{"compound": "Pb2TiHfO6", "space_group": "P4/mmm", "method": "SevenNet-0 (machine-learned potential)", "C44 [GPa]": 74.97}
{"compound": "Ga2BAs3", "space_group": "P3m1", "method": "PBE", "C44 [GPa]": 45.45, "Poisson's ratio (Voigt–Reuss–Hill average)": 0.227, "Vickers hardness (empirical model) [GPa]": 7.384, "isotropic aggregate VP [km/s]": 5.216, "S-wave velocity of the polycrystalline material [km/s]": 3.101, "Debye temperature (elastic) [K]": 374.1}
{"compound": "ZrMoN2", "space_group": "P-6m2", "method": "PET-MAD-S 1.6 (machine-learned potential)", "C44 [GPa]": 142.1}
{"compound": "LiICl2", "space_group": "R-3m", "method": "PBEsol+D3(BJ)", "C44 [GPa]": -68.87}
{"compound": "AsSb3STe5", "space_group": "R3m", "method": "MACE-MPA-0+D3(BJ) (machine-learned potential)", "C44 [GPa]": 27.43}
{"compound": "AgBeAs", "space_group": "P63/mmc", "method": "PBEsol", "remark": "doubtful", "C44 [GPa]": 22.39, "Poisson's ratio (Voigt–Reuss–Hill average)": 0.395, "isotropic aggregate VP [km/s]": 4.615, "S-wave velocity of the polycrystalline material [km/s]": 1.925, "Debye temperature (elastic) [K]": 258.5}
{"compound": "RuCuAl4", "space_group": "I422", "method": "PET-OMat-S (machine-learned potential)", "C44 [GPa]": 41.94, "Poisson's ratio (Voigt–Reuss–Hill average)": 0.323}
{"compound": "Zn2TiGeO6", "space_group": "R3", "method": "MACE-MPA-0 (machine-learned potential)", "C44 [GPa]": 23.03}
{"compound": "KYHf2O6", "space_group": "P4/mmm", "method": "SevenNet-0 (machine-learned potential)", "C44 [GPa]": 61.53, "Poisson's ratio (Voigt–Reuss–Hill average)": 0.292, "isotropic aggregate VP [km/s]": 6.317, "S-wave velocity of the polycrystalline material [km/s]": 3.424, "Debye temperature (elastic) [K]": 474.9}
{"compound": "La2VAlO6", "space_group": "P4/mmm", "method": "SevenNet-0 (machine-learned potential)", "C44 [GPa]": 41.43}
{"compound": "Hf3Co3Ge2Si", "space_group": "P-6", "method": "SevenNet-l3i5 (machine-learned potential)", "C44 [GPa]": 75.09, "Poisson's ratio (Voigt–Reuss–Hill average)": 0.344, "isotropic aggregate VP [km/s]": 4.707, "S-wave velocity of the polycrystalline material [km/s]": 2.292, "Debye temperature (elastic) [K]": 311.2}
{"compound": "cassiterite (tin dioxide)", "system": "input structure in space group 58, Pnnm", "method": "PBE", "C44 [GPa]": 84.57, "energy relative to the rutile phase [meV per atom]": -0.01, "lab value": "C44 = 103.1 GPa (single crystal, 300 K)"}
{"compound": "CuSi2", "space_group": "I4/mcm", "method": "PET-OMat-S (machine-learned potential)", "C44 [GPa]": 7.09}
{"compound": "Cu", "space_group": "Fm-3m", "method": "RPBE", "C44 [GPa]": 70.58, "Poisson's ratio (Voigt–Reuss–Hill average)": 0.335, "isotropic aggregate VP [km/s]": 4.656, "S-wave velocity of the polycrystalline material [km/s]": 2.321, "Debye temperature (elastic) [K]": 334.2, "lab value": "C44 = 75.4 GPa (cubic, single crystal, 298 K), Poisson's ratio = 0.34 (fcc, 298 K), longitudinal speed of sound = 5.01 km/s (298 K), transverse speed of sound = 2.27 km/s (298 K), Debye temperature = 345 K (0 K, from elastic constants)"}
{"compound": "Al5PAs4", "space_group": "I-4", "method": "MACE-MPA-0 (machine-learned potential)", "C44 [GPa]": 50.82}
{"compound": "TaMoO4", "space_group": "I41md", "method": "PET-OMat-S (machine-learned potential)", "remark": "doubtful: it relaxed to a cell whose proportions differ from the given one's by over 8%", "C44 [GPa]": 82.65, "Poisson's ratio (Voigt–Reuss–Hill average)": 0.318, "isotropic aggregate VP [km/s]": 6.443, "S-wave velocity of the polycrystalline material [km/s]": 3.329, "Debye temperature (elastic) [K]": 478.9}
{"compound": "ZnSiPAs", "space_group": "R3m", "method": "PET-OMat-S (machine-learned potential)", "C44 [GPa]": 36.03, "Poisson's ratio (Voigt–Reuss–Hill average)": 0.331, "isotropic aggregate VP [km/s]": 5.092, "S-wave velocity of the polycrystalline material [km/s]": 2.558, "Debye temperature (elastic) [K]": 309.5}
{"compound": "CdZnSi2O6", "space_group": "R3", "method": "MACE-MPA-0 (machine-learned potential)", "C44 [GPa]": 26.70, "Poisson's ratio (Voigt–Reuss–Hill average)": 0.278, "isotropic aggregate VP [km/s]": 5.906, "S-wave velocity of the polycrystalline material [km/s]": 3.276, "Debye temperature (elastic) [K]": 492.7}
{"compound": "Ta3Si5C8", "space_group": "P-4", "method": "PET-OMAD-S (machine-learned potential)", "C44 [GPa]": 96.37, "Poisson's ratio (Voigt–Reuss–Hill average)": 0.316, "isotropic aggregate VP [km/s]": 6.729, "S-wave velocity of the polycrystalline material [km/s]": 3.490, "Debye temperature (elastic) [K]": 511.4}
{"compound": "BaCuGaP2", "space_group": "I-4m2", "method": "SevenNet-0 (machine-learned potential)", "C44 [GPa]": 10.10, "Poisson's ratio (Voigt–Reuss–Hill average)": 0.378, "isotropic aggregate VP [km/s]": 3.546, "S-wave velocity of the polycrystalline material [km/s]": 1.573, "Debye temperature (elastic) [K]": 191.6}
{"compound": "AgCuCl2", "space_group": "R3m", "method": "PBEsol", "C44 [GPa]": -5.60}
{"compound": "BaPbSn2O6", "space_group": "P4/mmm", "method": "SevenNet-l3i5 (machine-learned potential)", "C44 [GPa]": 80.20}
{"compound": "BiSbTe2", "space_group": "P3m1", "method": "PBE+D3(BJ)", "remark": "doubtful", "C44 [GPa]": 42.01, "Poisson's ratio (Voigt–Reuss–Hill average)": 0.241}
{"compound": "B2 MgLi", "space_group": "Pm-3m", "method": "PBEsol", "C44 [GPa]": 29.12}